Calculated properties

As measured, WSSe (R3m) has an optical gap of 1.84 eV (film, 1 layer, photoluminescence band centre). GFN1-xTB (tight binding) gives WSSe in P3m1, no. 156 (remark: doubtful: it relaxed to a cell whose proportions differ from the given one's by over 8%) a calculated band gap of 1.47 eV.
HSE06+BSE gives LiAgC2 in P-6m2, no. 187 (+3% biaxial strain parallel to (0001), zero out-of-plane strain) a binding energy of the lowest direct exciton of 0.499 eV, an energy of the lowest bright exciton of 3.026 eV and a refractive index at 589 nm with excitons of 2.345.
r2SCAN meta-GGA gives CuAuAl2Te4 in I-4 (at 2 GPa) a mean electron effective mass of 0.12 electron masses.
DFT-LDA predicts that Zr3Ti3CoSeS in P-6, no. 174 has a volume of 15.9 Å³ per atom.
GFN1-xTB (tight binding) gives Cu8Ga in I4/mmm (-1% uniaxial strain along [001]) a volume of 14.5 Å³ per atom.
mBEEF predicts that Sr2Rh4NiBi3 in P-4m2, no. 115 has a net magnetic moment of 0.12 μB per atom.
r2SCAN meta-GGA gives Pt3Te2 in Cmcm, no. 63 a volume of 20.3 Å³ per atom.
Experiment gives unstrained ZnSe (P63mc) a volume of 22.39 Å³/atom (diffraction). r2SCAN meta-GGA predicts that wurtzite ZnSe in P63mc (-2.25% uniaxial strain along [1-100]) has a volume of 22.5 Å³ per atom.
PBEsol+DMFT predicts that GdNiSn4Ge2 in R-3m, no. 166 has a largest lasting moment of a d shell in the paramagnet of 0.021 μB, a largest instantaneous moment of a d shell of 0.962 μB and a mass enhancement of the quasiparticles of 1.041.
DFT (PBEsol) predicts that MgGeBi2 in P4/mmm, no. 123 (keeping the MgSnBi2 lattice) (remark: doubtful) has a density of states within about 0.2 eV of the Fermi level of 0.534 states/eV per atom and a mean Fermi velocity of 8.637 10⁵ m/s.
r2SCAN meta-GGA predicts that HfTaNbWC4 in Cm, no. 8 has a density of states within about 0.2 eV of the Fermi level of 0.297 states/eV per atom.
r2SCAN meta-GGA predicts that Ba3Sr2PbO6 in C2 has a volume of 19.4 Å³ per atom.
r2SCAN meta-GGA gives MgRuCuZn in Pmmm, no. 47 a density of 7.700 g/cm³, a mean distance to the nearest neighbour of 2.616 Å, a lattice constant a of 3.389 Å, a lattice constant b of 3.986 Å, a lattice constant c of 4.060 Å and a mean distance from the Ru site to its 12 nearest neighbours of 2.702 Å.
LAK predicts that SiPtGe in Pnma, no. 62 (keeping the SiCoGe lattice) has a density of states within about 0.4 eV of the Fermi level of 0.177 states/eV per atom.
DFT-LDA gives FePt2Ge in Fm-3m, no. 225 a net magnetic moment of 0.73 μB per atom.
r2SCAN meta-GGA gives HfZrTiNi4As3P in Pm, no. 6 a shortest distance from As to its first shell of neighbours of 2.358 Å and a longest distance from As to its first shell of neighbours of 2.771 Å.
r2SCAN meta-GGA gives YBiO4 in I41/amd, no. 141 (-0.8% equibiaxial strain in (001)) a strain normal to the (001) plane of 0.518 %.
DFT (PBEsol) predicts that PWO in I41/amd, no. 141 has a hole mass (harmonic mean over directions) of 0.700 m_e, a shear modulus (Hill average) of 17.51 GPa, a Young's modulus (Hill average) of 48.49 GPa, an elastic constant C11 of 113.7 GPa and an elastic constant C12 of 32.91 GPa.
DFT (PBEsol) predicts that Sr2SiGeH12 in R-3m, no. 166 (+1.2% equibiaxial strain in (0001)) has an energy relative to the unstrained cell of 0.654 meV/atom and a mean in-plane stress, positive in tension of 1.144 GPa.
DFT (PBEsol) gives Pt2Au3 in R-3m, no. 166 (at p = 2 GPa) a density of states within about 0.2 eV of the Fermi level of 0.447 states/eV per atom.
TASK predicts that Zn3Al2S5Se in R3 has an onset of strong absorption (10 per μm) of 4.963 eV, a reflectance at 589 nm of 13.58 %, a refractive index at 589 nm of 2.167, an extinction coefficient at 589 nm of 0.000, a refractive index at 193 nm of 2.961 and an extinction coefficient at 193 nm of 1.069.
HSE06 hybrid DFT gives HfPtS3Te in P3m1, no. 156 (keeping the TiPtS3Te lattice) a calculated band gap of 0.49 eV.
r2SCAN meta-GGA gives WRu2Ni in P4/mmm, no. 123 a density of states within about 0.2 eV of the Fermi level of 0.534 states/eV per atom, a mean Fermi velocity of 4.979 10⁵ m/s, a shear modulus (Hill average) of 159.2 GPa, a Young's modulus (Hill average) of 408.1 GPa, an elastic constant C11 of 476.4 GPa and an elastic constant C12 of 187.1 GPa.
r²SCAN+D3(BJ) gives zinc metagermanate in Pnma, no. 62 an onset of strong absorption (10 per μm) of 4.333 eV, a reflectance at 589 nm of 12.48 %, a refractive index at 589 nm of 2.092, an extinction coefficient at 589 nm of 0.000, a refractive index at 193 nm of 2.389 and an extinction coefficient at 193 nm of 0.512.